DFT results

1. BaLaAuTe3 (Cmcm), neutral La-on-Au antisite, 36-atom cell: LC-ωPBE (remark: doubtful) computed largest E_g near the Fermi energy 3.875 eV, computed gap between the highest occupied and lowest unoccupied levels 3.875 eV
2. Ag₂AlAsS₄ (P1), neutral missing sulfur atom (site 2 of 4), 32-atom supercell: LC-ωPBE computed largest E_g near the Fermi energy 6.735 eV, computed gap between the highest occupied and lowest unoccupied levels 6.735 eV
3. ZnN6 (C2): DD-PBE0 computed largest E_g near the Fermi energy 6.533 eV, computed gap between the highest occupied and lowest unoccupied levels 6.533 eV
4. Ga8PAs7 (Cm), Zn substituting for Ga (site 2 of 8), 1 in 16: N12 computed largest E_g near the Fermi energy 0.594 eV, computed gap between the highest occupied and lowest unoccupied levels 0.000 eV
5. gallium niobate (C2/m): r2SCAN0 computed largest E_g near the Fermi energy 6.340 eV, computed gap between the highest occupied and lowest unoccupied levels 6.340 eV
6. rutile titanium dioxide (P4₂/mnm): HSE06 computed largest E_g near the Fermi energy 3.439 eV, computed gap between the highest occupied and lowest unoccupied levels 3.439 eV [observed: band gap 3.03 eV (rutile)]
7. GeSi₃C₃Sn (C2), neutral silicon antisite on the tin site, 32-atom supercell: HSEsol computed largest E_g near the Fermi energy 0.873 eV, computed gap between the highest occupied and lowest unoccupied levels 0.873 eV
8. LiNbO3-type MgTiO3 (R3c), Cd substituting for Ti, 1 in 8: GW (G0W0@HSE06) computed largest E_g near the Fermi energy 3.427 eV, computed gap between the highest occupied and lowest unoccupied levels 2.295 eV [observed: undoped MgTiO3 (R-3): band gap 3.7 eV (298 K)]
9. ordered In₀.₂₅Al₀.₇₅As (P4̄m2), germanium substitutional on arsenic (site 1 of 5), 6.25% Ge-doped: r²SCAN computed largest E_g near the Fermi energy 1.137 eV, computed gap between the highest occupied and lowest unoccupied levels 0.000 eV
10. Ni₆V₆O₁₉Cl₂ (P1), close dopant pair: HSE06 (remark: doubtful) computed largest E_g near the Fermi energy 1.942 eV, computed gap between the highest occupied and lowest unoccupied levels 1.942 eV, total spin moment m_s of the cell 12 Bohr magnetons, maximum local spin moment 1.751 Bohr magnetons
11. silver iodide (P6₃mc), neutral missing iodine atom (site 2 of 2), 32-atom supercell: r2SCAN+D3(BJ) (remark: doubtful: the moment doesn't fit the electron count, so bands are partly filled on this k-mesh) computed largest E_g near the Fermi energy 0.730 eV, computed gap between the highest occupied and lowest unoccupied levels 0.000 eV [observed: undoped AgI (wurtzite, P63mc): band gap 2.8 eV (300 K)]
12. SnGe₂SiSe₈ (P4̄), neutral missing silicon atom, 48-atom supercell: r²SCAN computed largest E_g near the Fermi energy 0.871 eV, computed gap between the highest occupied and lowest unoccupied levels 0.871 eV